{"formula": "intermetallic FeCo3Ga2", "sg": "P4/mmm, tetragonal", "case": "(101)-oriented surface, 5.4 Å slab", "xc": "vdW-DF-cx", "calculated band gap E_g [eV]": 0.00}
{"formula": "intermetallic Mg3Zr4", "sg": "P6_3/m, hexagonal", "case": "neutral missing Zr atom (VZr) (next to 3 Mg and 9 Zr), 28-atom simulation cell", "xc": "DFT-PBEsol", "DOS near E_F (about ±0.4 eV) [states/eV per atom]": 0.951}
{"formula": "Nb5C2 (niobium carbide)", "sg": "C2/c, monoclinic", "case": "(001)-oriented surface, 13.6 Å slab", "xc": "DFT-PBEsol", "calculated band gap E_g [eV]": 0.00}
{"formula": "HfTi2MoN4 (hafnium titanium molybdenum nitride)", "sg": "P-3m1, trigonal", "case": "(11-20)-oriented surface, 4.4 Å slab", "xc": "optB88-vdW", "remark": "doubtful: it includes the strain energy of another functional's geometry", "surface energy [J/m2]": 2.74}
{"formula": "intermetallic Ta5Mo", "sg": "P4/mmm, tetragonal", "case": "(110)-oriented surface, 6.9 Å slab", "xc": "r2SCAN+SOC", "remark": "doubtful: it includes the strain energy of another functional's geometry", "surface energy [J/m2]": 2.71}
{"formula": "Eu2CN2Cl2", "sg": "C2/m, monoclinic", "case": "(100)-oriented surface, 4.7 Å slab", "xc": "DFT-PBEsol", "largest atomic spin magnetic moment [Bohr magnetons]": 6.702}
{"formula": "intermetallic V12Ir3Rh", "sg": "Fm-3, cubic", "xc": "mBEEF", "DOS near E_F (about ±0.4 eV) [states/eV per atom]": 0.760}
{"formula": "SrCaI4 (strontium calcium iodide)", "sg": "P2/m, monoclinic", "xc": "r2SCAN+D3(BJ)", "m_e* [mₑ]": 0.68}
{"formula": "LaRh2PtB (lanthanum rhodium platinum boride)", "sg": "P2/m, monoclinic", "case": "substitutional Y on the La site (YLa), substituted fraction x = 1/6", "xc": "hybrid DFT (HSE06)", "remark": "doubtful: it includes the strain energy of another functional's geometry", "energy of substitution [eV]": -0.55}
{"formula": "intermetallic Sc4FeBi", "sg": "C2/c, monoclinic", "case": "(001)-oriented surface, 7.7 Å slab", "xc": "DFT (r2SCAN)", "E_vac − E_F [eV]": 3.30}
{"formula": "Mo4Ge3Si5", "sg": "P4mm, tetragonal", "case": "neutral missing Si atom (VSi) (site 5 of 5), 48-atom simulation cell", "xc": "HSEsol", "DOS near E_F (about ±0.4 eV) [states/eV per atom]": 0.208}
{"formula": "YNbO4 (yttrium niobium oxide)", "sg": "P2/c, monoclinic", "case": "(010)-oriented surface, 10.8 Å slab", "xc": "HSEsol", "calculated minimum direct band gap [eV]": 4.950, "expt.": "bulk YNbO4 (C2/c): band gap = 4.4 eV (transmittance)"}
{"formula": "CsLiSeO4", "sg": "F-43m, cubic", "xc": "hybrid DFT (HSE06)", "calculated minimum direct band gap [eV]": 6.181}
{"formula": "α2-Ti3Al", "case": "substitutional Na on the Ti site (NaTi), substituted fraction x = 1/18", "xc": "DFT-PBEsol", "calculated energy gap between occupied and unoccupied states [eV]": 0.000}
{"formula": "intermetallic CsKCdSn", "sg": "Amm2, orthorhombic", "case": "neutral missing K atom (VK), 32-atom simulation cell", "xc": "PBE0", "remark": "doubtful", "calculated maximum gap around the Fermi energy [eV]": 0.660, "calculated energy gap between occupied and unoccupied states [eV]": 0.660}
{"formula": "TaWN2 (tantalum tungsten nitride)", "sg": "Cmc2_1, orthorhombic", "case": "(010)-oriented surface, 8.7 Å slab", "xc": "DFT-PBEsol", "E_vac − E_F [eV]": 4.49}
{"formula": "La2Rh4ZnGe3 (lanthanum rhodium zinc germanide)", "sg": "C222, orthorhombic", "case": "substitutional Si on the Ge site (SiGe) (4-fold site), substituted fraction x = 1/9", "xc": "rev-vdW-DF2", "DOS near E_F (about ±0.4 eV) [states/eV per atom]": 0.609}
{"formula": "K2Au4AsPSe8", "sg": "P222", "xc": "SevenNet-l3i5 (machine-learned potential)", "remark": "doubtful: it relaxed to a cell whose proportions differ from the given one's by over 8%", "frequency of the highest optical mode at Γ in the computed cell [cm^-1]": 352.7}
{"formula": "SrYAgSSe2", "sg": "Cmcm, orthorhombic", "case": "(110)-oriented surface, 3.9 Å slab", "xc": "r2SCAN+rVV10", "surface energy [J/m2]": 0.87}
{"formula": "CaAl2O4", "sg": "P21/m", "case": "H substituting for O (site 3 of 4), 1 in 16", "xc": "hybrid DFT (HSE06)", "lattice constant a [Å]": 5.555, "b-axis length [Å]": 3.764, "cell parameter along the c axis [Å]": 7.156, "⟨d⟩ from the doped site to its 2 NNs [Å]": 1.885, "change in cell volume per atom [%]": 1.439}
{"formula": "MnCr2GeS6", "sg": "R3", "case": "P substituting for S (site 2 of 2), 1 in 18", "xc": "DFT-PBEsol", "lattice constant a [Å]": 5.962, "cell parameter along the c axis [Å]": 15.87, "⟨d⟩ from the doped site to its 4 NNs [Å]": 2.337, "change in cell volume per atom [%]": 0.540}
{"formula": "Mo2S3Te", "sg": "P2/m, monoclinic", "case": "neutral H in an interstitial position (H_{i}), 24-atom supercell, elemental reference states", "xc": "SCAN+rVV10", "remark": "doubtful: it includes the strain energy of another functional's geometry", "formation enthalpy [eV]": 1.33}
{"formula": "LaIrGe", "sg": "P213", "case": "(001) surface, 9.7 Å film", "xc": "r2SCAN+D3(BJ)-ATM", "surface energy [J/m2]": 1.47}
{"formula": "FeCo2B", "sg": "Pnma", "case": "(010) surface, 6.5 Å film", "xc": "DFT-PBEsol", "magnetization M [μB per atom]": 1.20}
{"formula": "intermetallic Hf2Ni2Sn", "sg": "P4_2/mnm, tetragonal", "case": "(100)-oriented surface, 3.5 Å slab", "xc": "DFT-PBEsol", "surface energy [J/m2]": 2.12}
{"formula": "intermetallic Zr4CoPt", "sg": "I422, tetragonal", "xc": "DFT (r2SCAN)", "DOS near E_F (about ±0.2 eV) [states/eV per atom]": 1.257}
{"formula": "Sc2Mn2CSi2", "sg": "I4/mmm, tetragonal", "case": "(100)-oriented surface, 3.8 Å slab", "xc": "PBEsol+DMFT", "calculated band gap E_g [eV]": 0.00}
{"formula": "CaPdAs2", "sg": "P21/m", "xc": "DFT (r2SCAN)", "lattice constant a [Å]": 4.279, "b-axis length [Å]": 4.685, "cell parameter along the c axis [Å]": 8.589}
{"formula": "HfCuSi2", "sg": "P4/nmm", "case": "(100) surface, 9.1 Å film", "xc": "hybrid DFT (HSE06)", "calculated band gap E_g [eV]": 0.00}
{"formula": "Nb2AsP", "sg": "P1", "case": "neutral P-on-Nb antisite (site 1 of 4), 24-atom cell, from the pure elements", "xc": "DFT-PBEsol", "formation enthalpy [eV]": 3.69}
{"formula": "SrCa3Sc2Ag8Ge6", "sg": "Fmm2, orthorhombic", "xc": "hybrid DFT (HSE06)", "DOS near E_F (about ±0.4 eV) [states/eV per atom]": 0.350}
{"formula": "Li2BaSiSSe3", "sg": "Cm, monoclinic", "case": "substitutional Cl on the S site (ClS), substituted fraction x = 1/8", "xc": "GW (G₀W₀@r2SCAN)", "calculated maximum gap around the Fermi energy [eV]": 2.003, "calculated energy gap between occupied and unoccupied states [eV]": 2.003}